PBEsol predicts that Au3Ti (space group No. 139) (remark: the magnetic order is undecided) has a maximum local moment m_max of 0.25 Bohr magnetons, a magnetic polarization J of 0.00 T, a magnitude of the spin polarisation of the Fermi-level density of states of 0.00 % and a ferromagnetic stabilization energy relative to the lowest competing magnetic order of -2 meV per magnetic atom.

r2SCAN+U gives NaFe2Rh3O8 (space group P4332) a maximum local moment m_max of 3.72 Bohr magnetons, a magnetic polarization J of 0.00 T and a ferromagnetic stabilization energy relative to the lowest competing magnetic order of -24 meV per magnetic atom.

r2SCAN gives Fe3Rh2 (space group I4/mmm) a maximum local moment m_max of 3.41 Bohr magnetons, a magnetic polarization J of 2.04 T, a magnitude of the spin polarisation of the Fermi-level density of states of 70 % and a ferromagnetic stabilization energy relative to the lowest competing magnetic order of 116 meV per magnetic atom. Experiment gives Fe0.6Rh0.4 (alloy) a saturation moment per atom of 2.26 μB (0 K).

r2SCAN+U predicts that V2CsO5 (space group No. 14) has a maximum local moment m_max of 0.67 Bohr magnetons, a magnetic polarization J of 0.00 T and a ferromagnetic stabilization energy relative to the lowest competing magnetic order of -1 meV per magnetic atom.

r2SCAN+U predicts that CoPbSiO4 (space group No. 9) has a maximum local moment m_max of 2.50 Bohr magnetons, a magnetic polarization J of 0.00 T and a ferromagnetic stabilization energy relative to the lowest competing magnetic order of -2 meV per magnetic atom.

r2SCAN predicts that Al5Gd3O12 garnet (remark: the magnetic order is undecided) has a maximum local moment m_max of 6.87 Bohr magnetons, a magnetic polarization J of 0.00 T and a ferromagnetic stabilization energy relative to the lowest competing magnetic order of -1 meV per magnetic atom.

r2SCAN gives ZnIr2NiLi2 (space group No. 8) (remark: the magnetic order is undecided) a maximum local moment m_max of 0.41 Bohr magnetons, a magnetic polarization J of 0.10 T, a magnitude of the spin polarisation of the Fermi-level density of states of 51 % and a ferromagnetic stabilization energy relative to the lowest competing magnetic order of 1.8 meV per magnetic atom.

r2SCAN+U gives CrF2 (space group No. 60) a maximum local moment m_max of 3.12 Bohr magnetons, a magnetic polarization J of 1.22 T and a ferromagnetic stabilization energy relative to the lowest competing magnetic order of 3 meV per magnetic atom. As measured, CrF2 (distorted rutile, P21/c) has an ordered moment of 4 μB (for Cr).

r2SCAN+U gives tetragonal WNiSr2O6 a maximum local moment m_max of 1.71 Bohr magnetons, a magnetic polarization J of 0.00 T and a ferromagnetic stabilization energy relative to the lowest competing magnetic order of -13 meV per magnetic atom. Measurements on WNiSr2O6 (I4/m) find an ordered moment of 1.9 μB (for Ni, give or take 0.2, at 1.5 K, by neutron diffraction, on a powder).

HSE06 gives Cu2OF2 (space group No. 70) (remark: the magnetic order is undecided) a maximum local moment m_max of 0.76 Bohr magnetons and a magnetic polarization J of 0.00 T.

r2SCAN predicts that Pt2Co (space group No. 164) has a maximum local moment m_max of 2.19 Bohr magnetons, a magnetic polarization J of 0.00 T, a magnitude of the spin polarisation of the Fermi-level density of states of 0.00 % and a ferromagnetic stabilization energy relative to the lowest competing magnetic order of -21 meV per magnetic atom.

r2SCAN predicts that Co20Ta3B6 (space group No. 225) has a maximum local moment m_max of 1.44 Bohr magnetons, a magnetic polarization J of 0.92 T, a magnitude of the spin polarisation of the Fermi-level density of states of 65 % and a ferromagnetic stabilization energy relative to the lowest competing magnetic order of 28 meV per magnetic atom.

r2SCAN predicts that Mn3MgN (space group No. 221) (remark: the magnetic order is undecided) has a maximum local moment m_max of 3.13 Bohr magnetons, a magnetic polarization J of 0.00 T, a magnitude of the spin polarisation of the Fermi-level density of states of 0.00 % and a ferromagnetic stabilization energy relative to the lowest competing magnetic order of -2 meV per magnetic atom.

r2SCAN+rVV10 gives VBe4S5 (space group No. 156) a maximum local moment m_max of 2.16 Bohr magnetons, a magnetic polarization J of 0.00 T and a ferromagnetic stabilization energy relative to the lowest competing magnetic order of -78 meV per magnetic atom.

r2SCAN+rVV10 gives CoZnS2 (space group No. 115) a maximum local moment m_max of 2.24 Bohr magnetons, a magnetic polarization J of 0.00 T and a ferromagnetic stabilization energy relative to the lowest competing magnetic order of -139 meV per magnetic atom.

r2SCAN gives CaOs4B4 (space group P42/n) (remark: the magnetic order is undecided) a maximum local moment m_max of 0.15 Bohr magnetons, a magnetic polarization J of 0.10 T, a magnitude of the spin polarisation of the Fermi-level density of states of 5 % and a ferromagnetic stabilization energy relative to the lowest competing magnetic order of 2 meV per magnetic atom.

r2SCAN+U predicts that Mo2SnO6 (space group No. 14) has a maximum local moment m_max of 1.16 Bohr magnetons, a magnetic polarization J of 0.44 T and a ferromagnetic stabilization energy relative to the lowest competing magnetic order of 7 meV per magnetic atom.

r2SCAN predicts that TlBiNiMnO6 (space group Pc) has a maximum local moment m_max of 2.60 Bohr magnetons, a magnetic polarization J of 0.52 T and a ferromagnetic stabilization energy relative to the lowest competing magnetic order of 11 meV per magnetic atom.

r2SCAN gives IrCaO3 (space group No. 63) (remark: the magnetic order is undecided) a maximum local moment m_max of 0.41 Bohr magnetons, a magnetic polarization J of 0.00 T, a magnitude of the spin polarisation of the Fermi-level density of states of 0.00 % and a ferromagnetic stabilization energy relative to the lowest competing magnetic order of -2 meV per magnetic atom. In the lab, it shows a saturation moment per atom of 0.008 μB (polycrystal, 5 K, SQUID magnetometry).

r2SCAN predicts that RhAlSr2O6 (space group No. 225) has a maximum local moment m_max of 0.74 Bohr magnetons, a magnetic polarization J of 0.00 T, a magnitude of the spin polarisation of the Fermi-level density of states of 0.00 % and a ferromagnetic stabilization energy relative to the lowest competing magnetic order of -13 meV per magnetic atom.

HSE06 predicts that GaPtTiLi (space group No. 119) has a maximum local moment m_max of 1.23 Bohr magnetons and a magnetic polarization J of 0.00 T.

r2SCAN gives CaCo2 (space group Fd-3m) a maximum local moment m_max of 1.82 Bohr magnetons, a magnetic polarization J of 0.71 T, a magnitude of the spin polarisation of the Fermi-level density of states of 62 % and a ferromagnetic stabilization energy relative to the lowest competing magnetic order of 61 meV per magnetic atom.

r2SCAN predicts that FeMnLiSiN4 (space group No. 82) (remark: the magnetic order is undecided) has a maximum local moment m_max of 3.32 Bohr magnetons, a magnetic polarization J of 0.28 T, a magnitude of the spin polarisation of the Fermi-level density of states of 100 % and a ferromagnetic stabilization energy relative to the lowest competing magnetic order of -298 meV per magnetic atom.

r2SCAN predicts that MnO (space group No. 119) has a maximum local moment m_max of 3.86 Bohr magnetons, a magnetic polarization J of 0.00 T and a ferromagnetic stabilization energy relative to the lowest competing magnetic order of -277 meV per magnetic atom. In the lab, MnO (Fm-3m) shows an ordered moment of 4.58 μB (for Mn).

r2SCAN gives Fe2VLiSi2 (space group No. 164) a maximum local moment m_max of 1.78 Bohr magnetons, a magnetic polarization J of 0.00 T, a magnitude of the spin polarisation of the Fermi-level density of states of 0.00 % and a ferromagnetic stabilization energy relative to the lowest competing magnetic order of -69.2 meV per magnetic atom.

r2SCAN gives full-Heusler Co2MnAs a maximum local moment m_max of 3.43 Bohr magnetons, a magnetic polarization J of 1.48 T, a magnitude of the spin polarisation of the Fermi-level density of states of 100 % and a ferromagnetic stabilization energy relative to the lowest competing magnetic order of 224 meV per magnetic atom.

r2SCAN predicts that Be2MnAs2 (space group No. 164) has a maximum local moment m_max of 4.35 Bohr magnetons, a magnetic polarization J of 0.00 T, a magnitude of the spin polarisation of the Fermi-level density of states of 0.00 % and a ferromagnetic stabilization energy relative to the lowest competing magnetic order of -45.9 meV per magnetic atom.

r2SCAN gives MgCo2 (space group P63/mmc) a maximum local moment m_max of 1.85 Bohr magnetons, a magnetic polarization J of 0.94 T, a magnitude of the spin polarisation of the Fermi-level density of states of 50 % and a ferromagnetic stabilization energy relative to the lowest competing magnetic order of 98 meV per magnetic atom.

r2SCAN+U gives NbCrO4 (space group No. 13) a maximum local moment m_max of 2.43 Bohr magnetons, a magnetic polarization J of 0.00 T and a ferromagnetic stabilization energy relative to the lowest competing magnetic order of -2 meV per magnetic atom.

r2SCAN gives YV(BO3)2 (space group R-3) (remark: the magnetic order is undecided) a maximum local moment m_max of 1.57 Bohr magnetons, a magnetic polarization J of 0.23 T and a ferromagnetic stabilization energy relative to the lowest competing magnetic order of 1 meV per magnetic atom.

r2SCAN predicts that PdNi5Sb2 (space group No. 119) has a maximum local moment m_max of 0.31 Bohr magnetons, a magnetic polarization J of 0.00 T and a magnitude of the spin polarisation of the Fermi-level density of states of 4 %.

r2SCAN+U predicts that Mn5MgO7F (space group No. 160) has a maximum local moment m_max of 4.22 Bohr magnetons, a magnetic polarization J of 0.00 T and a ferromagnetic stabilization energy relative to the lowest competing magnetic order of -33 meV per magnetic atom.